Computed values

V₂Mn₁₂P₇ [P6̄, #174] was studied in GGA-PBE, where its heat of formation equals -0.5 eV/atom.
alpha-hafnium nitride bromide (at 8 GPa) was studied in GW (G₀W₀@PBE), where its theoretical electronic band gap equals 3.2 eV.
Within LDA, ordered Si₀.₅Sn₀.₅ [Cm, #8] (+3% biaxial strain parallel to (001), zero out-of-plane strain) (remark: doubtful) is found to have a N(E) within ~0.4 eV of E_F of 0.435 states/eV per atom.
Within GGA-PBE, SnSiO4 [Cmmm] (-1.5% biaxial strain in the (001) plane) is found to have a lowest zone-center optical phonon frequency (negative if imaginary) of 133.5 cm⁻¹ and a mean electronic dielectric constant ε_∞ of 4.087.
ZrSiO₄ (zirconium silicate) [Cmmm, #65] was studied in HSE03, where its theoretical min. direct gap equals 2.741 eV.
Within GGA-PBEsol, ScAuSTe [Pmm2, #25] (remark: doubtful: the gap is so narrow that the bands may be crossed or inverted) is found to have a theoretical electronic band gap of 0.1 eV.
Within GGA-PBEsol, Sc3InN4 [R-3m] (-3% uniaxial strain along [0001]) is found to have a m_e* of 0.43 m_e.
TaNbS₂Te₂ [P6̄m2, #187] (+3% biaxial strain parallel to (0001), zero out-of-plane strain) was studied in PBE+D3(BJ), where its N(E) within ~0.2 eV of E_F equals 0.890 states/eV per atom, its E_strain equals 20.81 meV per atom and its average in-plane normal stress (+ tensile, − compressive) equals 5.125 GPa.
Within GGA-PBE, K₂NaCl₃ [P3̄m1, #164] (+2.4% biaxial strain parallel to (0001), zero out-of-plane strain) is found to have an ε(0) of 7.
NiAl (nickel monoaluminide) [R3̄m, #166] (+0.8% (0001) biaxial strain) was studied in LDA (remark: without LO-TO splitting), where its highest phonon wavenumber at q = 0 (without LO–TO splitting) equals 368 cm⁻¹.
Within LDA, PtNiSi [F4̄3m, #216] is found to have a N(E) within ~0.2 eV of E_F of 0.582 states/eV per atom and an average Fermi velocity of 6.895 10⁵ m/s.
Within PET-OMat-S+D3(BJ) (machine-learned potential), ordered InTe₀.₅Se₀.₅ [R3m, #160] is found to have a mean atomic volume of 32 A^3/atom.
Within GGA-PBE, ordered Zr₀.₅Ti₀.₅O₂ [Pc, #7] (+1.5% uniaxial deformation along [100], cell otherwise fixed) is found to have a theoretical min. direct gap of 2.861 eV. As measured, unstrained Zr0.5Ti0.5O2 (alloy, Pbcn) has a band gap of 3.65 eV (diffuse reflectance at room temperature).
Within GGA-PBEsol, Y₃InN₄ [R3̄m, #166] is found to have a bulk elastic modulus of 172 GPa.
Within GFN1-xTB (tight binding), W₂Mo₂S₃Se₅ [Cm, #8] (+1% (100) biaxial strain) is found to have a m_e* of 0.75 m_e.
Within GGA-PBE, Mg₁₇La₂Mn₄ [Cm, #8] is found to have a magnetization M of 0.3 μB/atom.